According to r2SCAN+D3, rutile MgF2 (space group P42/mnm) (remark: of the electrons alone, at long wavelengths) has a refractive index of 1.40 and a birefringence of 0.0125. When it is measured, the refractive index is 1.378 (at 1000 nm, Kodak Irtran 1) and the size of the birefringence is 0.012 (single crystal, green light, optically positive). At the r2SCAN0 level, Sr5Nb4O15 (space group P-3c1) shows an electronic permittivity of 4.03. According to GGA-PBEsol, Bi2O2Se (space group I4/mmm) has a volume of 18.2 Å³/atom. When Bi2O2Se (I4/mmm) is measured, the volume is 18.49 Å³/atom (diffraction). At the r2SCAN+D4 level, AlTi4N3 MAX phase (remark: the same as without the splitting, since it is a metal in r²SCAN+D4) shows a highest phonon at Γ with LO-TO splitting of 620 cm⁻¹. At the r²SCAN level, NaCrSi2O6 (space group C2/c) shows a volume of 10.5 Å³/atom. When NaCrSi2O6 (C2/c) is measured, the volume is 10.46 Å³/atom (diffraction). At the r²SCAN level, GaMo4S8 (space group F-43m) shows a volume of 18.1 Å³/atom. When it is measured, the volume is 17.77 Å³/atom (diffraction). At the PBE0 level, β-LiAl shows a volume of 15.8 Å³/atom. At the LAK level, Pd2TiIn (space group Fm-3m) shows a net magnetic moment of 0.00 μB/atom.